Task: estimate the PBE result for orthorhombic NdCoAs (space group Pnma).
Answer: length of lattice vector a 7.111 Å, unit-cell parameter b 4.255 Å and lattice parameter c 7.477 Å

Q: What does PBEsol give for monoclinic MgHg2CoO4 (space group Cm)?
A: The density ρ is 8.169 g/cm3, the average nearest-neighbor distance is 2.012 Å, the length of lattice vector a is 5.712 Å, the unit-cell parameter b is 3.333 Å, the lattice parameter c is 11.71 Å and the conventional unit cell angle β is 90.33 degrees.

Experiment gives unstrained CaCl2 (Pnnm) a volume of 28.09 Å³/atom (diffraction).
Q: What does PBE give for orthorhombic CaCl2 (space group Pnnm) (+2.4% biaxial strain in the (010) plane)?
A: The mean atomic volume is 29 Å³/atom.

Q: What does PBE give for trigonal TaSiC2 (space group P3m1)?
A: The formation enthalpy is -0.1 eV per atom.

Task: estimate the PBE result for a sheet of WMoSe4 (+1% biaxial strain in its plane).
Answer: conduction-band effective mass 0.42 mₑ

Task: estimate the PET-OMAD-S (machine-learned potential) result for orthorhombic Ag6ZnSn (space group Pmm2).
Answer: formation enthalpy 0.0 eV per atom

Q: What does revPBE give for orthorhombic TaZrCN (space group Pmm2) (P = 4 GPa)?
A: The mean atomic volume is 12 Å³/atom.

Task: estimate the r²SCANh result for rhombohedral ordered ScGa0.5Al0.5O3 (space group R3).
Answer: calculated minimum vertical band gap 6.015 eV